Calculated properties

HSE predicts that 1T-HfS$_2$ [P-3m1, trigonal] has a computed band gap of 1.94 eV. In the lab, it shows a band gap of 2.01 eV (CdI2-type layered hexagonal, single crystal, 300 K, optical absorption).
r²SCAN+rVV10 predicts that Ca$_2$Sn [P4/n, tetragonal] has a computed band gap of 0.60 eV. When Ca2Sn (Pnma) is measured, the band gap is 0.9 eV (298 K).
HSE06+D3 gives Rb$_2$Cu$_2$TeS [Pmma, orthorhombic] a computed band gap of 1.83 eV.
HSE predicts that Ag$_2$CdGeSe$_4$ [I-4, tetragonal] has a computed band gap of 1.16 eV.